Simulation summary

| Crystal | Symmetry | Case | Functional | Remark | Result | measured |
|---|---|---|---|---|---|---|
| wurtzite CdS | P63mc | +2% biaxial strain in the (10-10) plane | vdW-DF-cx | - | energy relative to the unstrained cell 4.511 meV/atom; mean in-plane stress, positive in tension 1.428 GPa | - |
| Bi₂Al₄O₉ | Pbam | +1% uniaxial strain along [010] | DFT (PBE) | - | electron effective mass 0.59 electron masses | - |
| AgNO3 | R3m | - | HSE06@PBE | - | computed band gap 3.7 eV | - |
| SrZnH₂F₂ | Cmmm | - | DFT (PBEsol) | - | density 3.716 g/cm³; mean distance to the nearest neighbour 2.062 Å; lattice constant a 7.152 Å; lattice constant b 7.428 Å; lattice constant c 3.247 Å; mean distance from the Sr site to its 6 nearest neighbours 2.367 Å | - |
| Mo₂SbS₂ | P2₁/m | -2% biaxial strain in the (001) plane | RPBE | - | computed band gap 0.0 eV | - |
| Ba₂Ag₂PBi | P6̄m2 | - | PBE+D3 | without LO-TO splitting | highest zone-center phonon 159 cm⁻¹ | - |
| CuSbPBr | P3m1 | - | optB88-vdW | - | volume 23 Å³ per atom | - |
| sodium yttrium tetrafluoride | R3̄m | - | SevenNet-0 (machine-learned potential) | - | lowest optical phonon at the zone centre (negative if imaginary) 89.94 cm⁻¹ | - |
| lithium hexafluorohafnate | P3̄1m | - | DFT (PBE) | - | density 4.974 g/cm³; mean distance to the nearest neighbour 2.025 Å; lattice constant a 5.030 Å; lattice constant c 4.668 Å; mean distance from the Hf site to its 6 nearest neighbours 2.018 Å | a = 4.975, c = 4.645 Å (diffraction structure determination) |
| TiCuAl₂ | R3m | - | EAM (force field) | - | volume 16 Å³ per atom | - |
| anti-NiAs-type niobium(III) nitride | - | started as P63/mmc | DFT-LDA | doubtful: it includes the strain energy of another functional's geometry | formation energy -1.8 eV per atom | NbN (ε, hexagonal, P63/mmc): formation enthalpy -234 kJ/mol |
| Mg₃SeTe₂ | Imm2 | - | DFT (PBEsol) | doubtful | hole mass (harmonic mean over directions) 0.756 m_e | - |
| LiFeHf₂O₆ | Pmm2 | at 8 GPa | DFT-LDA | - | density of states within about 0.2 eV of the Fermi level 0.163 states/eV per atom; spin polarisation near the Fermi level -54.88 %; largest spin moment on one atom 3.907 μB | - |
| Sr₂HfTiO₆ | Fm3̄m | - | PET-MAD-S 1.6 (machine-learned potential) | - | volume 13 Å³ per atom | - |
| MgAu₂SnSe₄ | C2/m | - | PET-OMAD-S (machine-learned potential) | - | formation energy -0.3 eV per atom | - |
| HfSSe | P3m1 | - | optB88-vdW | without LO-TO splitting | highest zone-center phonon 293 cm⁻¹ | - |